Computed values

SCAN run on Br6SnTi (C2/m) (remark: doubtful) finished: orientationally averaged effective hole mass (harmonic average) = 0.310 m₀
HLE17 run on cadmium diarsenide (CdAs2) (I4122), under biaxial strain of +1.6% in the (100) plane (remark: doubtful) finished: orientationally averaged effective hole mass (harmonic average) = 0.288 m₀ [expt.: unstrained CdAs2 (I4122): hole mass 0.346 m_e (in the basal plane, cyclotron resonance)]